DFT results

Q: What does optB86b-vdW give for a (001) slab of B1 CdO (4.8 Å thick film)?
A: The density of states within about 0.2 eV of the Fermi level is 0.076 states/eV per atom.

Q: What does PW91 give for a (11-20) slab of WC-type NbN (14.8 Å thick film)?
A: The density of states within about 0.2 eV of the Fermi level is 0.357 states/eV per atom.

Q: What does PBE give for a (110) slab of W2AlSi3 [#99] (9.1 Å thick film)?
A: The density of states within about 0.2 eV of the Fermi level is 0.603 states/eV per atom.

Task: estimate the PW91 result for a (110) slab of IrRhZnGe [#216] (8.6 Å thick film).
Answer: density of states within about 0.2 eV of the Fermi level 0.518 states/eV per atom

Task: estimate the PBE+D3(BJ) result for a sheet of NbWTe4 [Cm] (2 layers).
Answer: density of states within about 0.2 eV of the Fermi level 0.544 states/eV per atom

Q: What does PBE+D3 give for a sheet of Cu2STe [P4mm] (2 layers)?
A: The density of states within about 0.2 eV of the Fermi level is 0.674 states/eV per atom.

Task: estimate the PBE result for PtNiSi2 [#26].
Answer: density of states within about 0.2 eV of the Fermi level 0.240 states/eV per atom

Q: What does r2SCAN give for a (100) film of TiAl4 (about 11 Å thick ({210} on the underlying cubic axes))?
A: The density of states within about 0.2 eV of the Fermi level is 0.481 states/eV per atom.

Task: estimate the PBEsol result for a (11-20) slab of B3N2P [#156] (8.3 Å thick film).
Answer: density of states within about 0.2 eV of the Fermi level 0.042 states/eV per atom

Q: What does LDA give for a (100) slab of ScNbB2 [#31] (9.5 Å thick film)?
A: The density of states within about 0.2 eV of the Fermi level is 0.600 states/eV per atom.

Q: What does PBE give for a (110) slab of Fe2CoNi [#123] (8.2 Å thick film)?
A: The density of states within about 0.2 eV of the Fermi level is 0.770 states/eV per atom, the spin polarisation near the Fermi level is -64.65 % and the largest spin moment on one atom is 2.924 μB.

Q: What does RPBE give for a (10-10) slab of PtCuSn2 [#164] (3.5 Å thick film) (remark: doubtful: the k-mesh, or the interpolation on it, may be too coarse)?
A: The density of states within about 0.2 eV of the Fermi level is 0.423 states/eV per atom.

Task: estimate the PBEsol result for a (100) slab of MoGeSi [#107] (11.4 Å thick film).
Answer: density of states within about 0.2 eV of the Fermi level 0.594 states/eV per atom

Q: What does WC give for a (10-10) film of Pd (about 9 Å thick, with Rh for the outermost Pd) (remark: doubtful)?
A: The density of states within about 0.2 eV of the Fermi level is 2.021 states/eV per atom.

Q: What does PBEsol give for La2Co3 [Cmce]?
A: The density of states within about 0.2 eV of the Fermi level is 0.902 states/eV per atom, the spin polarisation near the Fermi level is -28.30 % and the largest spin moment on one atom is 0.780 μB.
When it is measured, the ordered moment is 0.35 μB (powder, for Co, neutron diffraction).

Task: estimate the PBEsol result for TiNbO4 [#119].
Answer: density of states within about 0.2 eV of the Fermi level 0.572 states/eV per atom, spin polarisation near the Fermi level 56.77 % and largest spin moment on one atom 0.302 μB

Task: estimate the BLYP result for the (010) surface of FePdNi [Imm2] (5.3 Å film).
Answer: density of states within about 0.2 eV of the Fermi level 1.160 states/eV per atom, spin polarisation near the Fermi level -71.71 % and largest spin moment on one atom 3.145 μB

Task: estimate the PBE result for a film with its surfaces parallel to the (100) planes of VO2 (approximately 9 Å thick, with S on the outermost O sites).
Answer: density of states within about 0.2 eV of the Fermi level 0.384 states/eV per atom, spin polarisation near the Fermi level 86.74 % and largest spin moment on one atom 1.039 μB

Q: What does r2SCAN give for a (010) slab of CrNb2CN2 [#44] (4.3 Å thick film)?
A: The density of states within about 0.2 eV of the Fermi level is 0.380 states/eV per atom, the spin polarisation near the Fermi level is -45.48 % and the largest spin moment on one atom is 3.048 μB.

Q: What does r2SCAN give for a film with its surfaces parallel to the (110) planes of WO2 (approximately 10 Å thick, with Se on the outermost O sites)?
A: The density of states within about 0.2 eV of the Fermi level is 0.362 states/eV per atom.

Task: estimate the PBEsol result for the (100) surface of Ag2CuSn [Pmn21] (4.6 Å film).
Answer: density of states within about 0.2 eV of the Fermi level 0.489 states/eV per atom

Task: estimate the LDA result for the (11-20) surface of AlIr [R-3m] (5.6 Å film) (remark: doubtful).
Answer: density of states within about 0.2 eV of the Fermi level 0.898 states/eV per atom

Q: What does rev-vdW-DF2 give for a 2D form of SnGeSe4 [#10] (3-layer slab) (remark: doubtful)?
A: The density of states within about 0.2 eV of the Fermi level is 0.128 states/eV per atom.

Task: estimate the PBEsol result for a (001) slab of FeSi-type CrSi (6.8 Å thick film) (remark: doubtful).
Answer: density of states within about 0.2 eV of the Fermi level 0.901 states/eV per atom

Task: estimate the LDA result for a (100) slab of WMo5 [#10] (5.4 Å thick film).
Answer: density of states within about 0.2 eV of the Fermi level 1.234 states/eV per atom

Q: What does LDA give for 1T-CrTe2 [#164]?
A: The density of states within about 0.2 eV of the Fermi level is 0.508 states/eV per atom, the mean Fermi velocity is 5.173 10⁵ m/s, the spin polarisation near the Fermi level is 48.86 % and the largest spin moment on one atom is 3.060 μB.

Q: What does PBE give for a (001) slab of MnP-type NiSi [#62] (11.0 Å thick film)?
A: The density of states within about 0.2 eV of the Fermi level is 0.371 states/eV per atom.

Task: estimate the PBE result for Nb2WMo [#65].
Answer: density of states within about 0.2 eV of the Fermi level 0.615 states/eV per atom and mean Fermi velocity 6.898 10⁵ m/s

Task: estimate the r2SCAN result for a (110) slab of LiPd2Sb [#225] (9.0 Å thick film).
Answer: density of states within about 0.2 eV of the Fermi level 0.480 states/eV per atom

Q: What does PBEsol give for a (110) slab of W2MoSi6 [#69] (3.9 Å thick film)?
A: The density of states within about 0.2 eV of the Fermi level is 0.508 states/eV per atom.

Q: What does r2SCAN give for W3Mo2 [#12]?
A: The density of states within about 0.2 eV of the Fermi level is 0.454 states/eV per atom.

Q: What does PBEsol give for a (010) slab of IrPtGe2 [#26] (12.5 Å thick film)?
A: The density of states within about 0.2 eV of the Fermi level is 0.230 states/eV per atom.